Computed values

PET-OMat-S (machine-learned potential) gives the (010) surface of PtNiGe2 (space group Pmc21) (6.0 Å film) a surface energy of 1.44 J/m2.
PW91 gives gold niobium selenide (Au3NbSe4) (space group P-43m, #215) a calculated band gap of 0.40 eV.
r2SCAN predicts that In2PAs (space group P1, #1) has a lattice constant a of 4.246 Å, a lattice constant b of 7.353 Å, a lattice constant c of 7.357 Å, a density of 5.146 g/cm³, a mean distance to the nearest neighbour of 2.579 Å and a mean distance from In to its 4 nearest neighbours of 2.601 Å.
PBEsol predicts that Ru2GeSi (space group P2_1, #4) has a shortest distance between two atoms of 2.392 Å.
PET-OMat-S (machine-learned potential) gives intermetallic AuCu3Sn4 (space group Cmce, #64) a bulk modulus of 70 GPa.
vdW-DF-cx gives the (11-20) facet of intermetallic AgIn (space group P-6m2, #187) (6.3 Å film) a density of states within about 0.2 eV of the Fermi level of 0.340 states/eV per atom.
r2SCAN gives BST50 (BaSrTi2O6) (space group Pmm2, #25) a lattice constant a of 3.943 Å, a lattice constant b of 5.616 Å and a lattice constant c of 5.629 Å.
LDA predicts that bulk Janus 3R-MoSSe has a formation energy of -0.89 eV/atom.
PBE predicts that the (010) facet of cotunnite-type calcium fluoride (3.6 Å film) has a mean distance to the nearest neighbour of 2.250 Å, a distance between the film's outermost nuclei of 2.017 Å and a shortest distance between two atoms of 2.250 Å.
r2SCAN gives the (010) facet of tantalum niobium phosphide (Ta2NbP3) (space group Amm2, #38) (4.9 Å film) (remark: doubtful: it includes the strain energy of another functional's geometry) a surface energy of 2.46 J/m2.
WC predicts that the (10-10) facet of wurtzite cadmium telluride (space group P6_3mc, #186) (4.0 Å film) has an ionization energy of 5.44 eV. In the lab, CdTe (F-43m) shows an ionisation energy of 5.72 eV.
optB88-vdW gives the (010) surface of WMoSi4 (space group Cmmm) (15.7 Å film) a work function of 4.52 eV.
PET-OMat-S (machine-learned potential) gives the (10-10) surface of MoAl5 (space group P6322) (8.5 Å film) a surface energy of 1.91 J/m2.
PBE predicts that the (001) facet of intermetallic AgCuSn (space group I4/mmm, #139) (12.8 Å film) has a work function of 4.28 eV.
PW91 predicts that a slab model of the (0001) surface of barium gallium nitride (Ba3GaN3) (about 8 Å thick (on the ordered crystal's own axes)) has an electron affinity of 2.29 eV.
MACE-MPA-0 (machine-learned potential) gives Hf3Zr3N4O6 (space group Cm, #8) a bulk modulus of 174 GPa.
r2SCAN gives a germanium dopant on an aluminum site in lanthanum scandium aluminum oxide (LaScAl2O6) (space group Imm2, #44) (1 in 8) a net spin moment of the cell of 0.944 μB and a largest spin moment on one atom of 0.215 μB.
r2SCAN gives the neutral germanium vacancy in MgGeCS (space group Pmm2, #25) (32-atom cell, from the pure elements) a formation energy of 4.72 eV.
PBEsol predicts that aluminum gallium fluoride (AlGa2F9) (space group P-3m1, #164) has a formation energy of -2.93 eV/atom.
PBE predicts that Ga2ScAlO6 (space group R3) (remark: doubtful: it includes the strain energy of another functional's geometry) has a formation energy of -2.49 eV/atom.
PBEsol gives palladium nickel silicide (PdNiSi2) (space group Pmn2_1, #31) a bulk modulus of 176 GPa.
PBE0@PBE gives the (10-11) facet of ilmenite-type zinc metastannate (8.9 Å film) a calculated band gap of 3.48 eV. When bulk ZnSnO3 (R-3) is measured, the optical gap is 3.7 eV (at an unstated temperature, by optical absorption).
r²SCAN+rVV10 predicts that Zn4TiSiO8 (space group F-43m, #216) has a hole mass (harmonic mean over directions) of 1.221 m_e.
LDA predicts that LiZrSiP (space group P4/nmm, #129) has a lattice constant a of 3.537 Å and a lattice constant c of 9.594 Å.